Simulation summary

When S3Se5W4 (P3m1, #156) ((0001) biaxial strain, ε = +1%) is calculated with SCAN, the calculated VBM–CBM gap is 0.8 eV.

Measurements on CuSbS2 (Pnma) find a band gap of 1.5 eV (direct, p-type). We ran LDA+U on CuSbS2 (Pnma) and found that its calculated VBM–CBM gap is 0.9 eV.

Measurements on Ag2O (Pn-3m) find a band gap of 1.2 eV (approximate value). We ran HSE06 on cubic Ag2O and found that its calculated VBM–CBM gap is 1.3 eV.

When cubic perovskite CaO3Zr is calculated with LDA, the calculated VBM–CBM gap is 3.3 eV.

We ran SCAN on a sheet of CrMoO6 (remark: doubtful) and found that its calculated VBM–CBM gap is 1.4 eV.

When Pd3Ru (P-6m2, #187) (at 2 GPa) is calculated with optB88-vdW, the calculated VBM–CBM gap is 0.0 eV.

When Nb3O8Ta (Pmmm, #47) is calculated with PBE, the calculated VBM–CBM gap is 0.0 eV.

When Sr2HfZrO6 (I4/m) is calculated with HSE06, the calculated VBM–CBM gap is 5.4 eV.

We ran PBE on Ni3O2 (R-3m, #166) and found that its calculated VBM–CBM gap is 0.0 eV.

We ran PBEsol on Al2Cu3Ni2 (R3m, #160) and found that its calculated VBM–CBM gap is 0.0 eV.

Experiment gives AlLaO3 (R-3c) a band gap of 5.6 eV (single crystal, optical measurement). We ran GW (G0W0 from PBE) on rhombohedral AlLaO3 (R-3c, #167) and found that its calculated VBM–CBM gap is 5.8 eV.

When In3Ga2P4As (R3m) (+0.75% uniaxial strain along [0001]) is calculated with PBE, the calculated VBM–CBM gap is 0.3 eV.

We ran HSE06 on O9Pb3Ti2Zr (Pmm2, #25) and found that its calculated VBM–CBM gap is 3.4 eV.

When GeO2 (rutile, P42/mnm) at ambient pressure is measured, the band gap is 4.68 eV. We ran HSE06@PBE on β-quartz GeO2 (P6222) (at 12 GPa) and found that its calculated VBM–CBM gap is 5.4 eV.

In the lab, Pb0.5Sr0.5TiO3 (alloy) shows an optical gap of 3.55 eV (film). We ran r²SCAN on PbSrTi2O6 (Fm-3m) and found that its calculated VBM–CBM gap is 2.4 eV.

We ran HSE06 on a 2D sheet of PtSe2 and found that its calculated VBM–CBM gap is 1.9 eV.

Experiment gives LaNO2Zr (Pnma) at ambient pressure a band gap of 2.8 eV. When LaNO2Zr (Pmma, #51) (at 10 GPa) is calculated with HSE06@PBE, the calculated VBM–CBM gap is 2.6 eV.

We ran RPBE+D3 on Zn2Ge2Se3Te3 (Cm) (on the lattice of Zn2Si2Se3Te3) and found that its calculated VBM–CBM gap is 0.0 eV.

When HfO8Zr3 (C2/m, #12) (uniaxial ε_[010] = -4.5%, ε⊥ = 0) is calculated with PBE0@PBE, the calculated VBM–CBM gap is 6.3 eV.

We ran r²SCAN on Cu3Au-type Pt3Sn (at 6 GPa) and found that its calculated VBM–CBM gap is 0.0 eV.

We ran WC on As2CaCd2 (P-3m1, #164) ((0001) biaxial strain, ε = +3%) (remark: doubtful: the gap is so narrow that the bands may be crossed or inverted) and found that its calculated VBM–CBM gap is 0.1 eV.

Experiment gives MgGeO3 (Pbca) an optical gap of 5.68 eV (polycrystal, 295 K, diffuse reflectance). When ilmenite-type MgGeO3 (R-3) is calculated with revPBE+D3(BJ), the calculated VBM–CBM gap is 3.8 eV.

When S4SnZr (P3m1, #156) ([1-100], [0001] shear strain component = +1.5%) is calculated with HSE06@PBE, the calculated VBM–CBM gap is 1.8 eV.

When HfO4Zr (P-4m2, #115) (+0.8% axial strain in the [001] direction) is calculated with HSE06@PBE, the calculated VBM–CBM gap is 6.3 eV.